DFT-PBEsol gives Ga1 In1 O6 Sc2 (P-3m1) (-1% biaxial strain in the (0001) plane) a (0001) out-of-plane strain of 0.634 %.

MACE-MPA-0 (machine-learned potential) gives C1 N2 Nb1 Ru2 (Pm) a minimum optical phonon frequency ω_min at the Γ point (imaginary modes negative) of 39.60 cm⁻¹.

DFT-r2SCAN gives Al5 As3 Ga1 P3 (P3m1) a unit-cell edge length a of 3.931 Å, a unit cell dimension c of 19.40 Å, a D_calc of 3.341 g/cm^3 and a mean nearest-neighbor separation of 2.401 Å.

MACE-MPA-0+D3(BJ) (machine-learned potential) predicts that Hg1 Pb1 Se1 Te1 (R3m) has a V/N of 34.9 Å^3/atom.

MACE-MPA-0 (machine-learned potential) gives Hf1 O5 W1 (Pmn2_1) (+2% biaxial strain in the (100) plane, other dimensions held) an E_strained − E_unstrained of 13.79 meV atom⁻¹ and an avg. in-plane stress (+ = tension) of 6.972 GPa.

PET-OMat-S (machine-learned potential) predicts that Co1 Ge2 Mn2 Zn1 (P-6m2) has a minimum optical phonon frequency ω_min at the Γ point (imaginary modes negative) of -37.41 cm⁻¹.

CHGNet 0.3.0 (machine-learned potential) predicts that Al1 C2 Ga1 Mn6 (Fm-3m) (-0.8% uniaxial strain along [111]) has a V/N of 11.0 Å^3/atom.

PET-OMat-S (machine-learned potential) predicts that NaFeMnO4 (Imma) (-1.5% uniaxial strain along [001]) has an E_strained − E_unstrained of 0.683 meV atom⁻¹ and a uniaxial stress (+ tensile, − compressive) of -1.146 GPa.

DFT (LDA) predicts that O4 Ti1 V1 (Cmmm) (remark: doubtful: it includes the strain energy of another functional's geometry) has a total energy with respect to the Pmn21 structure of -103.2 meV atom⁻¹.

RPBE gives Li3PSeS3 (Amm2) (remark: doubtful: it includes the strain energy of another functional's geometry) a configurational energy (Cm ordering taken as zero) of 2.073 meV atom⁻¹.

DFT (LDA) predicts that Ca2 H1 N1 (P-3m1) (+4.5% shear strain between [11-20] and [1-100]) (remark: without LO-TO splitting) has a highest phonon wavenumber at q = 0 (without LO–TO splitting) of 789 cm⁻¹.

PET-OMat-S (machine-learned potential) predicts that 6H-SiC (P6_3mc) (+3% uniaxial strain along [0001]) has a V/N of 10.8 Å^3/atom. As measured, unstrained SiC (6-layer polytype, P63mc) has a volume of 10.36 Å³/atom (diffraction).

DFT-PBEsol gives a 2D form of S9 Se1 Sn5 (+1% biaxial strain in its plane) (remark: doubtful) an ionization potential (IP) of 6.46 eV.

DFT (LDA) gives As1 B1 Ga1 N1 (Pmm2) a V/N of 13.2 Å^3/atom.

DFT-PBEsol predicts that Al2 Co3 Ge1 O8 (Imm2) has a magnetic moment per atom of 0.11 μ_B/atom.

DFT-PBE predicts that Cr4 Ga2 Pd4 Si5 (I4/mmm) has a ΔHf of -0.15 eV atom⁻¹.

WC gives LiNbO2 (P63/mmc) (+0.5% biaxial strain in the (0001) plane) a V/N of 9.6 Å^3/atom. Experiment gives unstrained LiNbO2 (P63/mmc) a volume of 9.66 Å³/atom (diffraction).

AM05 predicts that C1 Nb2 (P-3m1) (remark: doubtful: it includes the strain energy of another functional's geometry) has a ΔHf of -0.56 eV atom⁻¹. In experiments on C1 Nb2 (Mo2C type, hexagonal, P63/mmc), the formation enthalpy is -190 kJ/mol (298 K).

DFT (LDA) predicts that TiTa (Cmmm) (+1% biaxial strain in the (010) plane) has a theoretical energy gap of 0.00 eV.

MACE-MPA-0 (machine-learned potential) gives Nb1 O4 Ti1 (Pca2_1) a V/N of 11.9 Å^3/atom.

MACE-MPA-0 (machine-learned potential) gives C4 Hf3 Zr3 (P3m1) a ΔHf of -0.76 eV atom⁻¹.

r2SCAN+D3(BJ)-ATM gives CdCl2 (R-3m) (+2% biaxial strain in the (0001) plane) a theoretical energy gap of 4.00 eV. When unstrained CdCl2 (R-3m) is measured, the band gap is 6.4 eV (single crystal, near-normal-incidence reflectance).

DFT-PBE predicts that Al1 Ga6 N7 (C2/m) (+0.5% biaxial strain in the (100) plane) (remark: doubtful) has a directional harmonic mean hole mass ⟨1/mh*⟩⁻¹ of 0.832 m0.

rev-vdW-DF2 gives O1-CoO2 (P-3m1) a minimum optical phonon frequency ω_min at the Γ point (imaginary modes negative) of 459.4 cm⁻¹.

Stillinger-Weber (force field) predicts that CdHgSe2 (P3m1) (-4.5% biaxial strain in the (11-20) plane, other dimensions held) has an E_strained − E_unstrained of 45.96 meV atom⁻¹ and an avg. in-plane stress (+ = tension) of -6.365 GPa.

DFT-PBEsol gives TiNbS4 (R-3m) a near-Fermi-level density of states (DOS, window half-width ≈ 0.2 eV) of 0.598 states/eV per atom.

PET-OMat-S+D3(BJ) (machine-learned potential) predicts that Al2AsP (P-4m2) has a V/N of 21.5 Å^3/atom.

PET-OMAD-S (machine-learned potential) predicts that Pb2 W1 (P6_222) has a V/N of 21.7 Å^3/atom.

rSCAN predicts that Al2 As1 Ga2 P3 (Fmm2) (+1% uniaxial strain along [010]) (remark: doubtful) has an effective mass of electrons of 0.19 m0.

DFT (LDA) predicts that Al2 Ge2 Y1 (P-3m1) has a V/N of 19.7 Å^3/atom. Experimentally, it has a volume of 20.52 Å³/atom (diffraction).

MACE-MPA-0 (machine-learned potential) gives Fe1 O3 Tl1 (R-3c) (-1% biaxial strain in the (10-10) plane) an E_strained − E_unstrained of -0.750 meV atom⁻¹ and an avg. in-plane stress (+ = tension) of 1.185 GPa.

PET-MAD-S 1.6 (machine-learned potential) gives Cd1 F4 Pb1 (P4/mmm) a minimum optical phonon frequency ω_min at the Γ point (imaginary modes negative) of 82.50 cm⁻¹.